Calculated properties

We ran HSE06 on Mg2Hg2SSe3 (P3m1, trigonal) and found that its calculated band gap is 1.02 eV.
We ran HSE06 on Hg4ZnSe2Te3 (R3m, rhombohedral) (+4.5% [0001]/[1-100] shear strain) and found that its calculated band gap is 0.00 eV.
We ran PBEsol on MnFe14Al (Cmmm, orthorhombic) and found that its calculated band gap is 0.00 eV.
When Sc8ZrP6 (R-3, rhombohedral) (under an applied pressure of 1.5 GPa) is calculated with OFR2, the calculated band gap is 0.00 eV.
We ran GLLB-SC on CB4Cl6O (R3m, rhombohedral) (under an applied pressure of 1.5 GPa) and found that its calculated band gap is 6.52 eV.
We ran HSE06 on Ti3Pd5 (P4/mmm, tetragonal) (under an applied pressure of 5 GPa) and found that its calculated band gap is 0.00 eV.
When ordered HfS0.5Se1.5 (P3m1, trigonal) (biaxial ε∥ = -1%, (0001) plane) is calculated with r2SCAN, the calculated band gap is 0.63 eV. As measured, unstrained HfS0.5Se1.5 (alloy, P-3m1) has a band gap of 1.35 eV (300 K, optical absorption edge).
When B2 rhodium aluminide (biaxial ε∥ = -1%, (110) plane) is calculated with AM05, the calculated band gap is 0.00 eV.
We ran PBE0 on SrCu3InS4 (Ama2, orthorhombic) and found that its calculated band gap is 2.62 eV.
We ran HSE06+D3(BJ) on SeTe (C2/m, monoclinic) (biaxial ε∥ = +2%, (001) plane) and found that its calculated band gap is 0.00 eV. In experiments on unstrained Se0.5Te0.5 (alloy, P3121), the optical gap is 0.75 eV (approximate, nominal composition, optical absorption).
When CrAlF6 (Fm-3m) is calculated with HSE06, the calculated band gap is 5.26 eV.
We ran HSE06 on Al5B2P5As2 (Imm2) and found that its calculated band gap is 1.30 eV.
We ran HSE06 on MoMnAs (P-43m, cubic) (uniaxial [110] strain of -0.75%) and found that its calculated band gap is 0.00 eV.
When C10H9IN2O (P-1, triclinic) is calculated with rVV10, the calculated band gap is 2.74 eV.
We ran LDA on tetragonal zircon bismuth vanadate (I4_1/amd, tetragonal) and found that its calculated band gap is 2.47 eV.
We ran HSE12s on stannite Cu2CdSiTe4 (I-42m) and found that its calculated band gap is 1.42 eV.
When CuGaTeS (Cc, monoclinic) (biaxial ε∥ = +1%, (001) plane) is calculated with B3PW91, the calculated band gap is 1.87 eV.
When Ta4Mo3Ir (Pmmm) is calculated with HSE06, the calculated band gap is 0.00 eV.
When Y2CuAgSe4 (C2/m, monoclinic) (C2/m chemical order, 0% hetero-pairs) is calculated with HSE06, the calculated band gap is 2.11 eV.
We ran HSE06 on SrBiFeNbO6 (R3, rhombohedral) and found that its calculated band gap is 2.54 eV.
We ran evGW0@r2SCAN on ZnHgSSe (P3m1, trigonal) (under biaxial strain of -4.5% in the (10-10) plane, other dimensions fixed) and found that its calculated band gap is 1.45 eV.
When Zr4S2Se5Te (P3m1) (-1.5% biaxial strain in the (0001) plane) is calculated with sX-LDA, the calculated band gap is 0.00 eV.
We ran HSEsol on wurtzite ZnTe (P63mc) (-3% biaxial strain in the (11-20) plane) and found that its calculated band gap is 2.03 eV. Experiment gives ZnTe (P63mc) a band gap of 2.3 eV (nanostructure, micro-photoluminescence of single nanowires at room temperature).
When HfOI2 (R3m, rhombohedral) (under an applied pressure of 0.5 GPa) is calculated with PBE0, the calculated band gap is 2.51 eV.